Simulation summary

r²SCAN+rVV10 predicts that tetragonal BeSbF₅ (space group P4/n) has a magnetization M of 0.0 μB per atom.
DFT-r2SCAN predicts that orthorhombic CuMgF₄ (space group Cmmm) has a magnetization M of 0.0 μB per atom.
DFT-r2SCAN predicts that trigonal Al₂Hf₅N₈ (space group P3̄m1) has a magnetization M of 0.0 μB per atom.
DFT-PBE predicts that hexagonal BaPt₂ (space group P6/mmm) has a magnetization M of 0.0 μB per atom.
DFT-r2SCAN gives rhombohedral YNbN₂ (space group R3̄m) a magnetization M of 0.0 μB per atom.
DFT-r2SCAN gives cubic Ir₂CuAl (space group Fm3̄m) a magnetization M of 0.0 μB per atom.
DFT-r2SCAN gives antifluorite Mg2Sn (space group Fm-3m) a magnetization M of 0.0 μB per atom.
DFT-PBE predicts that hexagonal Mg₃Pd (space group P6₃/mmc) has a magnetization M of 0.0 μB per atom.
optB86b-vdW predicts that rhombohedral Sc₂AsI₂ (space group R3̄m) has a magnetization M of 0.0 μB per atom.
r²SCAN+rVV10 gives monoclinic BeNiF₆ (space group P2₁/c) a magnetization M of 0.0 μB per atom.
DFT-r2SCAN gives Ba2BiSbO6 (space group Fm-3m) a magnetization M of 0.0 μB per atom.
DFT-r2SCAN gives Sr3Ga3TaSi2O14 (space group P321) a magnetization M of 0.0 μB per atom.
r²SCAN+rVV10 predicts that cubic LiAcTe₂ (space group Fm3̄m) has a magnetization M of 0.0 μB per atom.
DFT-r2SCAN predicts that cubic IrPS (space group P2₁3) has a magnetization M of 0.0 μB per atom.
DFT-r2SCAN gives tetragonal Mg₂TiNi₂ (space group P4/mmm) a magnetization M of 0.0 μB per atom.
r²SCAN+rVV10 predicts that LiBaYTe3 (space group Cmcm) has a magnetization M of 0.0 μB per atom.
DFT-r2SCAN predicts that rhombohedral BaTa₂O₃(AsO₄)₂ (space group R3̄m) has a magnetization M of 0.0 μB per atom.
r²SCAN+rVV10 gives cubic Ag₂MgBr₄ (space group Fd3̄m) a magnetization M of 0.0 μB per atom.
DFT-r2SCAN predicts that hexagonal TbTh₂Al₆ (space group P6/mmm) (remark: 4f moments left out) has a magnetization M of 0.0 μB per atom.
r²SCAN+rVV10 gives BaSrCu2 (space group P63mc) a magnetization M of 0.0 μB per atom.
DFT-r2SCAN gives rhombohedral MgMnAu₅Zn₃ (space group R3m) a magnetization M of 0.4 μB per atom.
DFT-HSE06 predicts that cryolite-type Na₃ScCl₆ has a magnetization M of 0.0 μB per atom.
DFT-r2SCAN gives hexagonal YbCu₂ (space group P6₃/mmc) a magnetization M of 0.0 μB per atom.
DFT-r2SCAN gives hexagonal LaLuCu₄ (space group P6/mmm) a magnetization M of 0.0 μB per atom.
DFT-r2SCAN predicts that LaYAl2O6 (space group P21/m) has a magnetization M of 0.0 μB per atom.
r²SCAN+rVV10 predicts that half-Heusler titanium cobalt antimonide has a magnetization M of 0.0 μB per atom.
DFT-r2SCAN gives cubic FeCo₂Ni (space group Fm3̄m) a magnetization M of 1.8 μB per atom.
DFT-r2SCAN predicts that trigonal GeSi₃O₈ (space group P3₂21) has a magnetization M of 0.0 μB per atom.
DFT-PBEsol predicts that tetragonal LaCuAs₂ (space group P4/nmm) has a magnetization M of 0.0 μB per atom.
In the lab, TlCo2S2 (I4/mmm) shows a net moment of 0.328 μB/atom (from the saturation magnetisation). DFT-r2SCAN predicts that ThCr2Si2-type TlCo₂S₂ has a magnetization M of 0.0 μB per atom.
r²SCAN+rVV10 predicts that defect chalcopyrite mercury thiogallate (space group I4̄) has a magnetization M of 0.0 μB per atom.
r²SCAN+rVV10 predicts that tetragonal CaBeGe (space group P4/nmm) has a magnetization M of 0.0 μB per atom.